Computed values

According to BLYP, the cadmium zinc sulfide CdZnS₂ (P4̄m2) has an energy of formation of -0.77 eV per atom. According to HSE06@PBE, an ultrathin sheet of In₂SeS (in-plane strain: +1.5%, biaxial) has a theoretical smallest direct gap of 2.356 eV. According to MACE-MPA-0 (machine-learned potential), the zirconium chromium molybdenum nitride ZrCr₂MoN₄ (P3m1) (P3m1 site ordering, fraction of unlike pairs = 6%) has an energy relative to the P3m1 order with 12% unlike pairs of 7.491 meV/atom. According to DFT (PBEsol), an ultrathin sheet of zirconium titanium selenide ZrTiSe₄ has a lattice constant a of 3.608 Å, a lattice constant b of 6.254 Å, a mean distance to the nearest neighbour of 2.575 Å, a height between the outermost atoms of 3.182 Å, a shortest distance from Ti to its first shell of neighbours of 2.559 Å and a longest distance from Ti to its first shell of neighbours of 2.560 Å. At the DFT (PBE) level, CoGeSb (Pbca) shows an energy of formation of -0.09 eV per atom. At the DFT (PBEsol) level, the yttrium ruthenium tin silicide YRu₃SnSi (P6̄m2) (remark: doubtful: it includes the strain energy of another functional's geometry) shows an energy of formation of -0.33 eV per atom. According to DFT (PBEsol), the Mn-Ru compound MnRu₃ (Pmmm) has a net moment of 0.40 μB per atom. According to AM05, the iron nickel aluminum antimonide Fe₃Ni₃AlSb (Amm2) ((001) in-plane biaxial strain of +1.5%) has a density of states within about 0.2 eV of the Fermi level of 0.865 states/eV per atom, a spin polarisation near the Fermi level of -36.54 % and a largest spin moment on one atom of 2.033 μB. At the HSE06@PBE level, the rubidium lithium tantalum oxide RbLiTa₂O₆ (Pmm2) (-1% uniaxial strain parallel to [100]) shows a theoretical smallest direct gap of 4.212 eV. At the PBE+D3(BJ) level, SnCdO2 (P4mm) (at 4.5 GPa) shows a change in volume of -10.60 %. According to PBE+U, the cesium potassium nickel oxide CsK₂Ni₂O₄ (Cmcm) has a lattice constant a of 6.259 Å, a lattice constant b of 9.437 Å and a lattice constant c of 10.73 Å. Experiment gives CuAlO2 (R-3m) a volume of 10.04 Å³/atom (diffraction). At the MACE-MPA-0 (machine-learned potential) level, CuAlO2 (P4mm) shows a volume of 11.6 Å³ per atom. At the PET-OMAD-S (machine-learned potential) level, TaNb3N4 (P-6m2) (remark: without LO-TO splitting) shows a top optical phonon of 576 cm⁻¹. As measured, unstrained HfTiO4 (Pbcn) has a density of 7.21 g/cm³. At the DFT (PBEsol) level, the hafnium titanium oxide HfTiO₄ (I4̄m2) (+2% uniaxial strain parallel to [001]) shows a lattice constant a of 3.854 Å, a lattice constant c of 10.23 Å, a density of 6.348 g/cm³, a mean distance to the nearest neighbour of 1.981 Å, a shortest distance from Ti to its first shell of neighbours of 1.969 Å and a longest distance from Ti to its first shell of neighbours of 1.985 Å. As measured, WO3 (P21/c) has a volume of 13.24 Å³/atom (diffraction). According to optB88-vdW, the tungsten oxide WO₃ (Cmcm) has a volume of 16.0 Å³ per atom. At the r2SCAN meta-GGA level, the magnesium chromium oxide MgCrO₂ (R3̄m) (remark: not the ground state) shows a net moment of 0.97 μB per atom. According to WC, an ultrathin sheet of HfMoSe₂Te₂ (remark: doubtful: it includes the strain energy of another functional's geometry) has an energy of formation of -0.58 eV per atom. According to SevenNet-0 (machine-learned potential), Sn5Ge3O8 (Cm) (remark: doubtful: it includes the strain energy of another functional's geometry) has an energy of formation of -1.20 eV per atom. According to r²SCAN+rVV10, TaV₂CN₂ (Amm2) ((001) in-plane biaxial strain of -2.4%) has a density of states within about 0.2 eV of the Fermi level of 0.559 states/eV per atom. In the lab, unstrained BaTiO3 (P4mm) shows a smallest direct gap of 3.05 eV (298 K, optical absorption). At the HSE06 hybrid DFT level, the barium titanium oxide BaTiO₃ (Amm2) (uniaxial strain ∥ [100]: +4.5%, transverse dimensions constant) shows a theoretical smallest direct gap of 4.164 eV. In the lab, Fe0.5Ni0.5 (alloy, Fm-3m) shows an ordered moment of 2.54 μB (single crystal, for Fe, 300 K, disordered, neutron scattering). At the DFT (PBEsol) level, L10 NiFe shows a density of states within about 0.2 eV of the Fermi level of 0.636 states/eV per atom, a mean Fermi velocity of 4.565 10⁵ m/s, a spin polarisation near the Fermi level of -31.76 % and a largest spin moment on one atom of 2.534 μB. According to DFT (PBEsol), CoNiSi4 (R-3m) (+2% biaxial strain in the (0001) plane) has a density of states within about 0.2 eV of the Fermi level of 0.193 states/eV per atom, an energy relative to the unstrained cell of 11.22 meV/atom and a mean in-plane stress, positive in tension of 6.878 GPa. At the revPBE level, ScBi2FeO6 (R3) (remark: not the ground state; doubtful: it includes the strain energy of another functional's geometry) shows an energy of formation of -1.62 eV per atom. At the PET-OMat-S (machine-learned potential) level, SiC (P-6m2) shows an energy relative to the P3m1 structure of 1317 meV/atom. According to DFT (PBEsol), the manganese tantalum oxide Mn₂Ta₂O₇ (Fd3̄m) (remark: not the ground state) has a largest spin moment on one atom of 4.220 μB. According to LDA (VWN), the Au-Cu-In compound AuCuIn (P6₃/mmc) has a density of states within about 0.2 eV of the Fermi level of 0.198 states/eV per atom. According to PET-OMAD-S (machine-learned potential), CGeSi₁₄ (P4̄2m) (remark: without LO-TO splitting) has a top optical phonon of 618 cm⁻¹. According to HSE06@PBE, the potassium sodium telluride KNaTe (Pnma) (keeping the KNaSe lattice) has a theoretical band gap of 3.63 eV. Experimentally, unstrained Ag2CO3 (monoclinic, P21/m) has a band gap of 2.5 eV. At the DFT (PBE) level, Ag2CO3 (P63/mmc) (on the lattice of Na2CO3) shows a theoretical band gap of 0.46 eV. At the DFT (PBEsol) level, Sc2RuFeO6 (R3) shows a density of 5.276 g/cm³, a mean distance to the nearest neighbour of 1.999 Å, a lattice constant a of 5.161 Å, a lattice constant c of 14.03 Å and a mean distance from the Sc site to its 6 nearest neighbours of 2.113 Å. At the DFT (PBEsol) level, Ca₂F₃Cl (R3m) shows a bulk modulus of 51 GPa. According to r2SCAN meta-GGA, Ga₄S₃Te₃ (Immm) (under an applied pressure of 2 GPa) has a lattice constant a of 3.754 Å, a lattice constant b of 5.629 Å, a lattice constant c of 20.38 Å, a density of 5.845 g/cm³, a mean distance to the nearest neighbour of 2.608 Å and a shortest distance from S to its first shell of neighbours of 2.406 Å.